Computed values

hexagonal close-packed Y by PBEsol (remark: doubtful) -> phonon-limited basal-plane resistivity at room temperature 69.56 uOhm cm; vs observed: resistivity = 72.5 μΩ cm (single crystal, in the basal plane, 298 K)
L12 Ni₃Ge (space group Pm-3m), +0.8% strain applied along the [111] axis by PBEsol (remark: doubtful) -> phonon-limited basal-plane resistivity at room temperature 37.05 uOhm cm, 300 K lattice-scattering resistivity along c 38.12 uOhm cm, dimensionless electron–phonon coupling λel-ph 0.103, electron mean free path at room temperature 12.11 nm
Cu₂Al₃ (space group P-3m1), (0001) biaxial strain, ε∥ = +2%, ε⊥ = 0 by PBEsol -> phonon-limited basal-plane resistivity at room temperature 9.108 uOhm cm, 300 K lattice-scattering resistivity along c 11.41 uOhm cm, dimensionless electron–phonon coupling λel-ph 0.316, electron mean free path at room temperature 14.29 nm
NiAl₂ (space group P-3m1) by PBEsol -> phonon-limited basal-plane resistivity at room temperature 7.227 uOhm cm, 300 K lattice-scattering resistivity along c 7.038 uOhm cm, dimensionless electron–phonon coupling λel-ph 0.267, electron mean free path at room temperature 14.55 nm
LiAg (space group P-6m2), on the lattice of LiPt by r2SCAN (remark: doubtful) -> phonon-limited basal-plane resistivity at room temperature 5.245 uOhm cm, dimensionless electron–phonon coupling λel-ph 0.333, electron mean free path at room temperature 15.62 nm
AuIn₂ (space group Fm-3m), (001) in-plane biaxial strain of -0.8% by PBEsol -> phonon-limited basal-plane resistivity at room temperature 7.781 uOhm cm, 300 K lattice-scattering resistivity along c 7.437 uOhm cm, dimensionless electron–phonon coupling λel-ph 0.390, electron mean free path at room temperature 15.51 nm; vs observed: unstrained AuIn2 (Fm-3m): resistivity = 6.3 μΩ cm (273 K)
Li3Al2 (space group R-3m) by PBEsol -> phonon-limited basal-plane resistivity at room temperature 9.245 uOhm cm, 300 K lattice-scattering resistivity along c 11.67 uOhm cm, dimensionless electron–phonon coupling λel-ph 0.264, electron mean free path at room temperature 16.92 nm
rutile-type IrO₂ by r2SCAN -> phonon-limited basal-plane resistivity at room temperature 7.436 uOhm cm, 300 K lattice-scattering resistivity along c 12.46 uOhm cm, dimensionless electron–phonon coupling λel-ph 0.168, electron mean free path at room temperature 15.40 nm; vs observed: resistivity = 28 μΩ cm (rutile, single crystal, in the basal plane, 300 K, resistivity), resistivity = 49 μΩ cm (rutile, single crystal, along c, 300 K, resistivity)